PET-OMat-S (machine-learned potential) predicts that TaWAl<sub>2</sub> [Pm] has a lowest zone-center optical phonon frequency (negative if imaginary) of 120.8 cm-1.
HISS predicts that MgYSn2 [P4/mmm] (remark: without LO-TO splitting) has a highest Γ-point phonon frequency of 212 cm-1.
r2SCAN gives ZnRhF<sub>6</sub> [R-3] (remark: without LO-TO splitting) a highest Γ-point phonon frequency of 613 cm-1.
DD-RSH-CAM predicts that ZrSnPtS<sub>6</sub> [P3m1] ([11-20]–[1-100] shear strain: +1.5%) has a computed E<sub>g</sub> (direct) of 2.044 eV.
PBEsol predicts that Y<sub>2</sub>TiRh<sub>3</sub> [P4/mmm] has a bulk modulus B<sub>0</sub> of 139 GPa.
HSE06 predicts that Pt<sub>2</sub>Cd<sub>3</sub> [P-3m1] has an elastic constant C<sub>33</sub> of 213.1 GPa, an elastic constant C<sub>44</sub> of 23.98 GPa, a Poisson's ratio (Voigt–Reuss–Hill average) of 0.382, a longitudinal wave velocity of the polycrystalline aggregate of 3.447 km s⁻¹, a transverse elastic wave velocity in the polycrystal of 1.504 km s⁻¹ and an elastic Debye temperature θ<sub>D</sub> of 186.3 K.
Experimentally, GeTe (R3m) has a highest zone-centre phonon of 122 cm⁻¹ (rhombohedral, A1 mode, Raman). PBEsol predicts that rhombohedral GeTe (remark: without LO-TO splitting) has a highest Γ-point phonon frequency of 120 cm-1.
In the lab, Hf2Pd (I4/mmm) shows a volume of 19.48 Å³/atom (diffraction). r2SCAN-L predicts that Hf2Pd [I4/mmm] has a mean atomic volume of 19.4 A^3/atom.
HLE16 predicts that NaCdPO<sub>4</sub> [I-4] has a mean electronic dielectric constant ε<sub>∞</sub> of 2.154, a static refractive index n(0) averaged over directions of 1.468 and a n<sub>e</sub> − n<sub>o</sub> of -0.004.
r2SCAN+rVV10 gives Ba<sub>2</sub>ZrTaO<sub>6</sub> [Fm-3m] a mean atomic volume of 14.2 A^3/atom.
HSE06 gives BaMgCu<sub>2</sub>P<sub>2</sub> [P-3m1] (biaxial ε<sub>∥</sub> = +0.5%, (11-20) plane) a mean atomic volume of 19.0 A^3/atom.
HSE06 gives Pd<sub>3</sub>Sn [I4/mmm] an electronic DOS in a window of about ±0.2 eV centered on the Fermi energy of 0.266 states/eV per atom and a mean Fermi velocity ⟨v<sub>F</sub>⟩ of 10.25 10⁵ m/s.
TM predicts that Sc<sub>2</sub>Hf<sub>2</sub>O<sub>7</sub> [C2/m] has a conduction-band effective mass of 0.55 mₑ.
GFN1-xTB (tight binding) predicts that HfSi3C4 [P-4m2] (remark: doubtful: the cell is unstable against strain in DFT) has a shear modulus (VRH average) of 53.72 GPa, a modulus of elasticity (Hill average) of 145.5 GPa, an elastic constant C<sub>11</sub> of 335.1 GPa, an elastic constant C<sub>12</sub> of 59.67 GPa, an elastic constant C<sub>13</sub> of 118.5 GPa and an elastic constant C<sub>33</sub> of 239.0 GPa.
evGW0@r2SCAN predicts that Sn<sub>2</sub>HfSiO<sub>6</sub> [R3] has a computed E<sub>g</sub> (direct) of 4.832 eV.
MACE-MPA-0 (machine-learned potential) gives IrGaS [Pmn2<sub>1</sub>] (remark: without LO-TO splitting) a highest Γ-point phonon frequency of 304 cm-1.